First-principles data

hexagonal K5LiSe3 (P-62m), at 1 GPa | DFT-PBE | cell volume per atom: 34 Å3/atom
wurtzite GaN (P63mc), +4.5% biaxial strain in the (0001) plane | DFT-PBEsol | cell volume per atom: 12 Å3/atom [measured: unstrained GaN (P63mc): volume = 11.52 Å³/atom (diffraction)]
Ge3N4 (P31c) | DFT (r2SCAN) | cell volume per atom: 12 Å3/atom
rhombohedral SnGeSe2 (R-3m), ε_biax = +1.5% in the (11-20) plane | PET-OMat-S (machine-learned potential) | cell volume per atom: 26 Å3/atom
tetragonal LiCu4PAs2 (P4/mmm), at 16 GPa | PET-OMAD-S (machine-learned potential) | cell volume per atom: 15 Å3/atom
tetragonal silver indium selenide (P4/nmm), ε_biax = +3% in the (001) plane | PET-OMAD-S (machine-learned potential) | cell volume per atom: 23 Å3/atom [measured: unstrained AgInSe2 (I-42d): volume = 27.00 Å³/atom (diffraction)]
hexagonal WMo3Ru4 (P-6m2) | DFT-PBE | cell volume per atom: 15 Å3/atom
rhombohedral MgAg4Cd2Sn (R-3m), uniaxial [0001] strain of -1% | MACE-MPA-0 (machine-learned potential) | cell volume per atom: 20 Å3/atom
monoclinic NbMoAs4 (Cm), uniaxial [010] strain of +2.4% | PET-MAD-S 1.6 (machine-learned potential) | cell volume per atom: 18 Å3/atom
orthorhombic In3Al2As2Sb3 (Imm2) | MACE-MPA-0 (machine-learned potential) | cell volume per atom: 31 Å3/atom
Ni3Ag3Al2 (Pmm2), -2% biaxial strain in the (001) plane | DFT (LDA) | cell volume per atom: 13 Å3/atom
In8Te3Se3S2 (Pm) | PBE+D3(BJ) | cell volume per atom: 31 Å3/atom